Calculated properties

Crystal	Symmetry	Case	measured	Method	Remark	Result
SnGeSi2O8	Cmm2, #35	under biaxial strain of -3% in the (001) plane, other dimensions fixed	-	HSE06@PBE	-	calculated smallest direct gap 5.208 eV
HfTiO4	R-3m	-	-	LAK	-	calculated smallest direct gap 2.327 eV
ZnMg3O4	Pm-3m, #221	uniaxial [111] strain of -1.5%	-	HSE06@PBE	-	calculated smallest direct gap 4.868 eV
LuAlLa2O6	Pm, #6	biaxial ε∥ = -0.8%, (001) plane	-	PBE	-	longest distance from La to its first shell of neighbours 2.587 Å; strain normal to the (001) plane 1.466 %
KAlSTe	Pmm2	at 3 GPa	-	PBE	-	density of states within about 0.2 eV of the Fermi level 0.031 states/eV per atom
Sn2Cs2Cl3Br3	Pmm2, #25	-	-	r2SCAN	-	density 3.742 g/cm³; mean distance to the nearest neighbour 2.956 Å; lattice constant a 5.703 Å; lattice constant b 8.141 Å; lattice constant c 8.119 Å; mean distance from the Sn site to its 6 nearest neighbours 2.868 Å
MnMgCl4	-	2D form	-	PW91	-	electron affinity 4.43 eV
MnGe3S2Se2	Imm2, #44	under biaxial strain of +3% in the (001) plane, other dimensions fixed	-	MACE-MPA-0 (machine-learned potential)	-	energy relative to the unstrained cell 18.19 meV/atom; mean in-plane stress, positive in tension 4.341 GPa
HfZrSr2O6	Amm2, #38	-	-	PBEsol+U	doubtful	hole mass (harmonic mean over directions) 1.326 m_e
InB2N2Sb	P3m1	-	-	r2SCAN+D3(BJ)	-	density 6.574 g/cm³; mean distance to the nearest neighbour 1.872 Å; lattice constant a 2.787 Å; lattice constant c 10.75 Å; mean distance from the Sb site to its first shell of neighbours 2.401 Å
TiZrBa2O6	P4/mmm, #123	uniaxial [110] strain of -1.5%	-	revTPSS	-	mean electron effective mass 0.68 m_e
perovskite barium stannate	-	biaxial ε∥ = +3%, (111) plane	unstrained BaSnO3 (Pm-3m): volume 13.87 Å³/atom (diffraction)	rigid-ion Morse (force field)	-	volume 14.6 Å³/atom